ordered Mg0.25Cd0.25Zn0.5S (R3m, #160), (11-20) facet, 5.9 Å thick film by DFT-PBEsol -> γ_surf 0.5 J m⁻²
anti-CdCl2-type CY2, (11-20) facet, 9.0 Å thick film by DFT-PBE -> work function 2.8 eV [measured: CY2 (R-3m): work function = 2.9 eV (polycrystal, photoelectron spectroscopy)]
AlAs3Ga2 (Imm2, #44), (100) facet, 4.0 Å thick film by DFT (LDA) -> theoretical band-gap energy 1.7 eV
Al3In (I4/mmm) by DFT-PBE -> mean density of states in a window of roughly ±0.4 eV centred on EF 0.407 states/eV per atom
Pb2SeTe (R-3m), (11-20) surface, 9.0 Å film by DFT-PBE -> γ_surf 0.2 J m⁻²
ordered W0.75Mo0.25S1.25Se0.75 (Pm, #6), S_Se^0 (next to 3 W), 24-site supercell by rev-vdW-DF2 -> average outward relaxation of the first-neighbor shell around the defect -0.024 Å, largest displacement of a host atom 0.035 Å
B2Mg3S6 (Pnnm, #58), Sb_Mg (site 2 of 2), 16.7% Sb doping by DFT-PBE -> cell length a 5.779 Å, unit cell dimension b 6.862 Å, lattice parameter c 10.59 Å, mean distance between the dopant and its 6 nearest neighbours 2.743 Å, volume change per atom 2.604 %
Hf2N5NbZr2 (R3m, #160), O_N (next to 3 Hf and 3 Nb), 1 of 20 replaced by DFT-PBEsol -> mean density of states in a window of roughly ±0.4 eV centred on EF 0.317 states/eV per atom
CsSbP2O8 (P-3), N substituting for O (4-fold site), 4.17% N by DFT-PBEsol -> total magnetization of the cell 1 Bohr magnetons, largest on-site spin moment 0.540 Bohr magnetons
CoNiAg2Cu4 (Pm) by DFT (LDA) -> mean density of states in a window of roughly ±0.4 eV centred on EF 0.758 states/eV per atom, electron spin polarization in an energy window around EF -46.03 %, largest on-site spin moment 1.570 Bohr magnetons
C3NTi4 (Pm-3m, #221), N_C^0, 32-site supercell by DFT-PBE -> mean density of states in a window of roughly ±0.4 eV centred on EF 0.252 states/eV per atom
CdSb (Pbca, #61), (010) facet, 8.3 Å thick film by vdW-DF-cx -> theoretical minimum direct band gap 0.893 eV
AlSbSe3 (P3m1, #156), Ti_Sb, 25% Ti doping by r2SCAN+rVV10 (remark: doubtful) -> theoretical widest band gap in the vicinity of the Fermi level 0.772 eV
ordered SnS1.75Se0.25 (Cm, #8) by r2SCAN+rVV10 -> theoretical minimum direct band gap 1.417 eV
Al2CGa2O4 (Cc, #9) by DFT-PBEsol -> density 3.820 g cm⁻³, average nearest-neighbor distance ⟨dNN⟩ 1.825 Å, cell length a 5.856 Å, unit cell dimension b 8.646 Å, lattice parameter c 9.253 Å, cell angle beta (conventional cell) 90.59 deg
SnSi3O8 (P2/m), Sb substituting for Si (site 2 of 2), 1 in 12 by DFT-PBE (remark: doubtful) -> ΔE_sub 5.8 eV
B2FeNi (P21/m, #11), (010) facet, 4.5 Å thick film by DFT-PBEsol (remark: doubtful) -> theoretical band-gap energy 0.0 eV
zinc-blende CdSe (F-43m, #216), (110) facet, 13.2 Å thick film by revPBE (remark: doubtful: it includes the strain energy of another functional's geometry) -> γ_surf 0.2 J m⁻²
InNaSe2 (R-3m, #166), (11-20) facet, 7.9 Å thick film by hybrid DFT (HSE06) -> VBM depth below vacuum 6.1 eV
α-Fe, (001) facet, 5.7 Å thick film by DFT-PBEsol -> magnetization M 2.7 μB/atom
Janus PtSSe (P3m1) by PBE+D3(BJ) -> formation energy per atom -0.4 eV per atom
ordered W0.75Mo0.25 (Cmmm, #65), (010) facet, 6.7 Å thick film by DFT-PBE (remark: doubtful) -> mean density of states in a window of roughly ±0.2 eV centred on EF 0.890 states/eV per atom
Al2GaP3 (P3m1, #156), (11-20) facet, 5.8 Å thick film by DFT-PBE (remark: doubtful: it includes the strain energy of another functional's geometry) -> γ_surf 0.9 J m⁻²
hcp Ru (P63/mmc), (0001) surface, 8.5 Å film by DFT-PBE (remark: doubtful: it includes the strain energy of another functional's geometry) -> γ_surf 2.7 J m⁻²